Calculations on a nanosheet of SnSe (on the lattice of GeSe) with PW91 yield an electron affinity of 3.35 eV.
With PBE, we obtain for NbP (I4$_1$md, #109) a bulk modulus of 189 GPa. As measured, it has a bulk modulus of 207 GPa (synchrotron XRD in a diamond anvil cell).
With PBE+U, we obtain for Fe$_6$PtO$_8$ (C2/m, #12) a lattice constant a of 11.15 Å, a lattice constant b of 6.439 Å, a lattice constant c of 7.168 Å and a β of the conventional cell of 121.4 °.
Calculations on TiNbO4 (I-4m2) with PBEsol (remark: doubtful: it includes the strain energy of another functional's geometry) yield an energy of formation of -2.78 eV/atom.
With PBE, we obtain for ZrTa$_3$Si$_4$ (Pmm2, #25) a lattice constant a of 3.440 Å, a lattice constant b of 7.894 Å, a lattice constant c of 4.896 Å, a density of 9.322 g/cm³ and a mean distance to the nearest neighbour of 2.660 Å.
Calculations on MoReS2Se2 (P-6m2) (+3.6% biaxial strain in the (0001) plane, other dimensions held) with optB88-vdW yield a calculated band gap of 0.00 eV.
With LDA, we obtain for Ba$_3$O$_2$S (I4/mmm, #139) a mean electron mass of 0.41 m_e.
With GFN1-xTB (tight binding), we obtain for InB7N8 (Cmm2) (at 2 GPa) a volume of 9.6 Å³/atom.
Calculations on Co3PtNi3 (R3m) with EAM (force field) yield a lowest optical phonon at the zone centre (negative if imaginary) of 45.92 cm⁻¹.
Calculations on Na$_2$LiSb$_3$S$_6$ (P2/m, #10) with PBEsol yield a volume of 20.8 Å³/atom.
With PBEsol, we obtain for Ni2Cu3 (R-3m) a volume of 10.9 Å³/atom.
With MACE-MPA-0 (machine-learned potential), we obtain for CrMoN$_2$ (R$\bar{3}$m, #166) (remark: not the ground state; doubtful: it relaxed to a cell whose proportions differ from the given one's by over 8%) a lowest optical phonon at the zone centre (negative if imaginary) of -77.76 cm⁻¹.
With PBEsol, we obtain for K$_2$BaGeO$_4$ (I$\bar{4}$, #82) (at 3 GPa) a volume of 17.8 Å³/atom.
Calculations on CaPb$_2$ (P6$_3$/mmc, #194) with r2SCAN yield a volume of 32.2 Å³/atom.
Calculations on FePt (R-3m) with EAM (force field) yield a volume of 12.6 Å³/atom. In the lab, FePt (P4/mmm) shows a volume of 13.80 Å³/atom (diffraction).
Calculations on SiO2 (P1) with PBEsol yield a calculated smallest direct gap of 5.701 eV. Measurements on SiO2 (P42/mnm) find an optical gap of 8.75 eV (single crystal, 290 K, optical absorption threshold).
With PBE, we obtain for NbZrO4 (P-4m2) a volume of 11.1 Å³/atom.
Calculations on Ca$_2$AlAsO$_6$ (Fm$\bar{3}$m, #225) (at 6 GPa) with PBE0@PBE yield a calculated smallest direct gap of 5.108 eV.
With r2SCAN, we obtain for C15 ScAl$_2$ (Fd$\bar{3}$m, #227) (at 10 GPa) (remark: without LO-TO splitting) a top optical phonon of 544 cm-1.
Calculations on BaCaSn$_2$O$_6$ (P4/mmm, #123) with PBE0@PBE yield a calculated band gap of 3.23 eV.
With PBE, we obtain for CsKO (F-43m) (+1.6% biaxial strain in the (111) plane, other dimensions held) a calculated band gap of 1.45 eV.
Calculations on ZrPN3 (Amm2) with r2SCAN (remark: doubtful) yield a hole mass (harmonic mean over directions) of 0.899 m_e.
With PBE, we obtain for ZrMo$_3$Fe$_3$Si$_6$ (Cmm2, #35) (remark: not the ground state) a density of states within about 0.4 eV of the Fermi level of 0.641 states/eV per atom, a spin polarisation near the Fermi level of -14.56 % and a largest spin moment on one atom of 2.018 μB.
Calculations on GeC (P6$_3$/mmc, #194) (started as P63/mmc) with LDA yield a calculated band gap of 1.00 eV.
Calculations on TaNb$_3$N$_4$ (Imm2, #44) (+2.4% biaxial strain in the (001) plane) with MACE-MPA-0 (machine-learned potential) yield a volume of 11.2 Å³/atom.
Calculations on CsS$_2$O$_6$ (R$\bar{3}$m, #166) with PBE yield a volume of 11.5 Å³/atom.
With PBE, we obtain for CdAl2HfO6 (P-3m1) (+3% biaxial strain in the (0001) plane) a lowest optical phonon at the zone centre (negative if imaginary) of 74.03 cm⁻¹ and a mean electronic relative permittivity of 4.279.
Calculations on Cs2ScInF6 (Fm-3m) with PBE yield a calculated band gap of 4.16 eV.
With PBE, we obtain for Sr$_2$ZrNbO$_6$ (P4/mmm, #123) (started as P4mm) a density of states within about 0.2 eV of the Fermi level of 0.224 states/eV per atom.
With PBE, we obtain for Zr$_2$GeSiO$_8$ (R3m, #160) a volume of 24.9 Å³/atom.
With revPBE, we obtain for a sheet of GeSb2SeTe3 (+1.5% biaxial strain in its plane) (remark: doubtful) an ionization energy of 5.12 eV.
With PET-OMAD-S+D3(BJ) (machine-learned potential), we obtain for BaAlSiH (P3m1, #156) (+1% biaxial strain in the (10-10) plane) an energy relative to the unstrained cell of 1.173 meV/atom and a mean in-plane stress, positive in tension of 0.971 GPa.